Crystal	Symmetry	Functional	Result	experimental value
La6Sb2AsTe3	C2/m, monoclinic	r²SCAN+rVV10	calculated Eg^SOC 0.00 eV	-
ScZr4P5	I4/mmm, tetragonal	DFT (r2SCAN)	scandium 3d density of states at the Fermi energy per eV per scandium atom 0.46; zirconium 4d density of states at the Fermi energy per eV per zirconium atom 0.71; phosphorus 3p density of states at the Fermi energy per eV per phosphorus atom 0.11	-
WTeO6	P21/c	DFT (r2SCAN)	me* 0.58 m0	-
Fe3V2P6O24Te	P1, triclinic	r²SCAN+U	E_hull 77 meV atom⁻¹; mass per unit volume 3.68 g/cm3; formation energy with SOC -2.190 eV per atom	-
beta-PtO2	Pnnm	GW (G0W0@r²SCAN)	calculated smallest valence-to-conduction band separation at the same k-point 1.68 eV; quasiparticle weight at the valence band maximum 0.72; QP renormalization factor Z_CBM 0.73; calculated Eg^SOC 1.46 eV; calculated minimum direct band gap with spin-orbit coupling 1.66 eV	PtO2 (P-3m1): band gap 1.3 eV (film, optical)
rock-salt CaO	Fm-3m	GW (G0W0@r²SCAN)	calculated smallest valence-to-conduction band separation at the same k-point 6.90 eV; quasiparticle weight at the valence band maximum 0.77; QP renormalization factor Z_CBM 0.84	smallest direct gap 6.88 eV (NaCl type, single crystal, 2 K, direct gap at X point)
Mg8Co	I4/mmm	DFT (r2SCAN)	bulk modulus K 42 GPa	-
Ba5Sr	Cmmm, orthorhombic	DFT (r2SCAN)	atomic volume 65.0 Å^3/atom	-